Calculated properties

first-order quasi-harmonic phonons in HSE06 (with r2SCAN's k-mesh correction) gives AlSb in F-43m a vibrationally corrected HSE06 volume V at T = 300 K of 29.58 Å3/atom and a HSE06 share of the thermal expansion from γ > 0 modes offset by γ < 0 modes at 300 K of 30 %. In experiments on it, the volume is 28.86 Å³/atom (diffraction).

r2SCAN gives CaMoN3 in C2/m a crystal density of 4.23 g/cm^3, an energy relative to competing phases of 115 meV atom⁻¹ and a cohesive energy Ec of 5.17 eV/atom.

AMSET (on r2SCAN's bands) gives Ca2SnO4 (calcium orthostannate) in Pbam, no. 55 a μe in the photodiode of 99.6 cm2/V·s and a μh (photodiode) of 3.7 cm2/V·s.

AMSET (r2SCAN's bands fitted to HSE06's, with spin-orbit coupling) gives Ba3Sc2O6 in I4/mmm a POP share of the total hole scattering rate at 300 K (pure crystal) of 85 %, a ratio of the maximum p-type power factor along the best axis to the worst-axis power factor at the same carrier concentration (AMSET, 300 K) of 1000, a maximum p-type power factor along the best axis at 300 K from AMSET of 7.1 μW/(cm K²), a hole conductivity σp from AMSET (10¹⁹ holes/cm³, 300 K) of 15 S/cm and an AMSET-calculated mobility at 300 K for a hole concentration of 10¹⁹ cm⁻³ of 9 cm2/V·s.

r2SCAN predicts that HgCa4Se5 in R3m, no. 160 has an electronic contribution to the dielectric constant from r2SCAN of 5.00.

HSE06+D3 gives ordered HgTe0.8S0.2 in R3m, no. 160 a crystal density of 8.10 g/cm^3 and an energy relative to competing phases of 29 meV atom⁻¹.

r2SCAN+DMFT at 600 K with a fixed double counting, paramagnetic, with an assumed rate for phonons gives MnSrSb2 in P4/nmm, no. 129 (remark: with mostly assumed scattering, and sensitive to the k-mesh) a DMFT Seebeck coefficient at 600 K of 13.4 μV/K.

Boltzmann equation in r2SCAN+U gives AgCrO4 in P-1 (remark: without scattering by spins) a r2SCAN+U Boltzmann-transport phonon thermal conductivity anisotropy factor (highest/lowest direction) at T = 300 K of 4.53, a κ_lat along the lowest-conductivity axis (T = 300 K, BTE, r²SCAN+U) of 0.80 W/(m K), an orientation-averaged phonon thermal conductivity at T = 300 K from r²SCAN+U Boltzmann transport calculations of 2.40 W/(m K) and an average κ_lat (r2SCAN+U, 300 K, grain size 50 nm) of 1.8 W/(m K).

optB86b-vdW predicts that moncheite (platinum ditelluride) has an E_f of -0.38 eV/atom. As measured, it has a formation enthalpy of -14 kcal/mol (298 K).

r2SCAN gives VRb2F5 in P4/mmm, no. 123 an atomic volume of 19.1 Å3/atom.

r2SCAN gives ZrS (zirconium monosulfide) in P4/nmm, no. 129 a crystal density of 5.68 g/cm^3, an energy relative to competing phases of 197 meV atom⁻¹, a cohesive energy Ec of 5.99 eV/atom and a density of states at the Fermi level of 0.67 per eV per atom.

r2SCAN gives the (012) surface of Hf8RuTe6 in Pmmn a surface energy per unit area of 0.73 J m-2.